crystal, space group, functional, bulk modulus [GPa], measured
BaSr2Ca2Si2N6, "C2/c, No. 15", r²SCAN, 89, -
CsAlO(TeO3), "Cmc21, No. 36", r²SCAN, 25, -
Ac3O4, "P-31m, No. 162", r²SCAN, 88, -
Ba4ZnO5, "Imm2, No. 44", r²SCAN, 76, -
monazite-type bismuth(III) phosphate, "P21/c, No. 14", r²SCAN, 108, "bulk modulus = 101 GPa (monazite-type monoclinic (phase II), 300 K, high-pressure powder XRD)"
Ta6Au7C4, R-3m, r²SCAN, 200, -
KY2Au4, I4/mmm, r²SCAN, 48, -
CaLaMgTaO6, "Pc, No. 7", r²SCAN, 154, -